Computed values

HSE06@PBE run on WMoSe4 (Pmma), sheet, 1 layer (remark: doubtful: the step to a band edge, which was taken from another method's bands, may not hold here) finished: theoretical band gap Eg = 2.01 eV; vs experiment: Mo0.5W0.5Se2 (monolayer, P63/mmc): optical gap 1.57 eV (monolayer, 300 K, photoluminescence)
rSCAN run on gallium phosphide, (10-10) slab, thickness ≈ 10 Å finished: theoretical band gap Eg = 1.67 eV
HSE06 run on Hf4Cu2LiNaSe10 (#38) finished: theoretical band gap Eg = 1.24 eV
AM05 run on GeSiC2 (11-20) (#160), 4.7-Å-thick slab finished: theoretical band gap Eg = 0.00 eV